Crystal, Space group, System, Method, Result, expt.
WOsB4, "Pmma, No. 51", -, r2SCAN, density 12.56 g/cm³; cohesive energy 7.17 eV/atom; states at Fermi level 0.18 per eV per atom, -
Sc2HfAu4Al2, Amm2, no spin, r2SCAN, shear modulus 61 GPa; Young's modulus 158 GPa, -
antiperovskite Li3OBr, Pm-3m, -, PBE, volume 12.7 Å³/atom, volume 13.35 Å³/atom (diffraction)
Ba4B2ON4, "Cmce, No. 64", -, r2SCAN, density 5.06 g/cm³; energy above competing phases -2 meV/atom; cohesive energy 5.37 eV/atom, Ba4B2ON4 (orthorhombic): density 5.081 g/cm³ (calculated from X-ray cell)
K3AgNiO3, I4mm, -, r2SCAN, formation energy -1.09 eV/atom, -
Ba6N3I2Cl, "P-3m1, No. 164", -, HSE06, calculated least direct gap 1.95 eV, -
Rb3Y2Cl9, "P321, No. 150", -, r²SCAN+rVV10, density 2.95 g/cm³; cohesive energy 4.19 eV/atom, -
Li5Cu2O4(O2)4, P2/m, -, PBE, formation energy -0.88 eV/atom, -
Cu2O(SeO4), "C2/m, No. 12", -, r2SCAN, density 4.70 g/cm³; energy above competing phases 17 meV/atom; cohesive energy 3.76 eV/atom, -
K2H2S3O11, "C2, No. 5", -, r²SCAN+rVV10, net magnetic moment 0.00 μB/atom, -
BaAl3Ge, "I4mm, No. 107", -, r²SCAN+rVV10, formation energy -0.34 eV/atom, -
YCu4Fe3O12, "Im-3, No. 204", -, r2SCAN, density 6.01 g/cm³; energy above competing phases 124 meV/atom; cohesive energy 4.72 eV/atom; states at Fermi level 0.22 per eV per atom, -
rhodochrosite (MnCO3), R-3c, -, r²SCAN+U, largest atomic moment 4.31 μB; magnetisation 0.00 T; lead of parallel spins over the best other order -11 meV per magnetic atom, "ordered moment 5 μB (calcite, for Mn)"
K3SeS2, "P-62m, No. 189", share: 32, PBE0 with 32% exact exchange, band gap by PBE0 with 32% exact exchange 3.14 eV, -
alpha-Mn3O4, -, -, r²SCAN+U+rVV10, density 4.85 g/cm³; energy above competing phases -50 meV/atom, density 4.8 g/cm³ (hausmannite)
K2SiN2, "Ibam, No. 72", -, HSE06, volume 16.7 Å³/atom, -